When tetragonal Cu2GaAlS4 (space group No. 82) is calculated with hybrid DFT (HSE06), the volume is 18.8 Å3/atom.
When In3VO6 (space group Ia-3) is calculated with hybrid DFT (HSE06), the volume is 12.3 Å3/atom.
When orthorhombic HfCoGe2 (space group No. 55) is calculated with DFT (r2SCAN), the volume is 15.1 Å3/atom.
When PbSnTe2 (space group R-3m) is calculated with rev-vdW-DF2, the volume is 33.5 Å3/atom.
We ran DFT (r2SCAN) on monoclinic BaN2 (space group No. 15) (treated as non-magnetic) and found that its volume is 18.5 Å3/atom. As measured, BaN2 (C2/c) has a volume of 18.39 Å³/atom (295 K, diffraction).
We ran DFT (r2SCAN) on monoclinic SrSeO3 (space group No. 11) and found that its volume is 15.3 Å3/atom. In the lab, it shows a volume of 15.29 Å³/atom (295 K, diffraction).
When double perovskite Ca2ScNbO6 is calculated with DFT (r2SCAN), the volume is 12.2 Å3/atom.
When hexagonal Nb3AlC2 (space group No. 194) is calculated with DFT (r2SCAN), the volume is 13.4 Å3/atom.